Formula	Space group	Case	Theory	Remark	Result	measured
CCr$_4$Mo$_4$N$_7$	#156	In replacing Cr (site 4 of 4), 25% In	GGA-PBE	doubtful	DOS near E$_F$ (about ±0.4 eV) 0.512 states/eV per atom	-
body-centered cubic potassium metal	-	-	DFT-LDA	-	cell volume per atom 63.5 Å³/atom	volume 71.77 Å³/atom (66 K, diffraction)
orthorhombic tridymite (SiO2)	C2221	neutral Si vacancy, 36-atom cell	HSE06 hybrid DFT	-	computed widest band gap in the vicinity of the Fermi level 3.156 eV; computed occupied-unoccupied gap 2.986 eV; net spin magnetisation per cell 4 μB; largest local spin magnetic moment μ$_{spin}$ 0.751 μB	undoped SiO2 (quartz, P3121): band gap 9.0 eV (approximate)
niobium dioxide (NbO$_2$)	#194	two-dimensional (2D) nanosheet, 2 layers	PBE+D3(BJ)	-	vacuum work function 7.08 eV	-
STe$_3$TiW	-	two-dimensional (2D) nanosheet	r2SCAN meta-GGA	-	computed E$_{gap}$ 0.00 eV	-
Se	P3121	neutral O interstitial, under -0.8% of biaxial strain in the (0001) plane, 27-atom cell, from the pure elements	GGA-PBE	-	formation energy 0.11 eV	-
AuCd	-	thin (11-20)-oriented layer, about 8 Å thick, with Tl for the outermost Cd	PBE+D4	doubtful	DOS near E$_F$ (about ±0.2 eV) 0.455 states/eV per atom	-
As$_4$CZr$_4$	#139	(100) surface plane, 4.6 Å film	GGA-PBE	-	IP 4.34 eV	-